[PET-OMAD-S (machine-learned potential)] TaIr3Al2 [P4/mmm]: stiffness matrix element C44 = 137.2 GPa, ν_VRH = 0.285, speed of sound (longitudinal, polycrystalline) = 5.066 km/s, transverse wave speed cT in a polycrystalline solid = 2.776 km/s, θD^el = 381.2 K
[GGA-PBEsol] AgCuIn2S4 [I-42m], +3.38% shear deformation between [001] and [110]: E_strained − E_unstrained = 2.324 meV atom⁻¹, shearing stress (τ) = 0.996 GPa
[SCAN] Hf2TiW3C2 [P3m1]: D(E) averaged from about 0.2 eV below to about 0.2 eV above EF = 0.889 states/eV per atom
[r²SCAN] Mg2Zn5O7 [Imm2], Imm2-type order, 48% pairs of dissimilar atoms: formation energy from the elements = -2.01 eV atom⁻¹
[GGA-PBEsol] Pt8Ni [I4/mmm]: bulk elastic modulus = 280 GPa
[HSE] InGa6P3As4 [R3m]: calculated E_gap = 1.53 eV
[r²SCAN] ZnV2O4 [I41/amd], +3% biaxial strain in the (100) plane, other dimensions held: magnetic moment = 0.00 μB/atom
[PBE0] SrCl2 [R-3m]: calculated E_gap = 7.15 eV; vs expt.: SrCl2 (Fm-3m): band gap 7.5 eV (Cl K and L2)